titanite-type CaGe2O5 (space group #15), -3% [010] uniaxial strain; rigid-ion Morse (force field); V/N: 11.8 Å³ per atom [experimental value: unstrained CaGe2O5 (P1): volume = 11.28 Å³/atom (diffraction)]
ZrTi3Ta4Si4 (space group I4mm); DFT-PBEsol; V/N: 16.6 Å³ per atom
Mo2IrNi (space group Pmmm); DFT-r2SCAN; V/N: 13.9 Å³ per atom
delta-Pd2Al3, at p = 1.5 GPa; optB88-vdW; V/N: 16.1 Å³ per atom
CaRhSn (space group #129); DFT-PBEsol; V/N: 22.6 Å³ per atom
La2Ge2Se (space group #166), at p = 4 GPa; DFT (LDA); V/N: 23.4 Å³ per atom
Ba2SrNa (space group F-43m); HISS+SOC; V/N: 59.8 Å³ per atom
Ga3Sb3Te4Se2 (space group #2); SOGGA; V/N: 26.1 Å³ per atom
CsSnO6I (space group #149); PBE0+SOC; V/N: 18.5 Å³ per atom
L12 ZrPt3 (space group #221), under biaxial strain of +1.5% in the (001) plane; DFT-r2SCAN; V/N: 16.5 Å³ per atom [experimental value: unstrained ZrPt3 (Pm-3m): volume = 15.88 Å³/atom (diffraction)]
CaZnIn (space group I4/mmm); DFT (LDA); V/N: 23.2 Å³ per atom
LiFeI4 (space group #82); DFT-r2SCAN (remark: not the ground state); V/N: 40.4 Å³ per atom
Ta2O5 (space group Cmmm), at 3 GPa; DFT-r2SCAN; V/N: 13.7 Å³ per atom [experimental value: Ta2O5 (Pmmm) at ambient pressure: volume = 12.73 Å³/atom (diffraction)]
beta-MgAgSb (space group #129), under biaxial strain of +0.75% in the (100) plane; optB88-vdW; V/N: 22.7 Å³ per atom [experimental value: unstrained MgAgSb (I-4c2): volume = 22.27 Å³/atom (diffraction)]
Ra2LaRuO6 (space group #225); DFT-HSE06 (remark: not the ground state); V/N: 16.0 Å³ per atom
Hf2ZnIn (space group #123); r²SCAN+rVV10; V/N: 19.2 Å³ per atom
KNa2Au3As2 (space group #166); N12-SX; V/N: 24.4 Å³ per atom
InAl5As3Sb3 (space group P3m1), -0.5% biaxial strain in the (11-20) plane; DFT-HSE06; V/N: 26.8 Å³ per atom
PtCoSi (space group P4/nmm); optB86b-vdW; V/N: 12.7 Å³ per atom
GaAl3AsSb3 (space group Amm2), at 1 GPa; PET-OMAD-S (machine-learned potential); V/N: 27.0 Å³ per atom
ScSnTe (space group #129); DFT-PBEsol; V/N: 24.2 Å³ per atom
FeIr4 (space group #166); DFT-PBEsol; V/N: 13.6 Å³ per atom
GdTaO4 (space group P2/c); r²SCANh; V/N: 12.6 Å³ per atom [experimental value: volume = 12.61 Å³/atom (diffraction)]
Mg2PtPd (space group #123); DFT-PBEsol; V/N: 15.4 Å³ per atom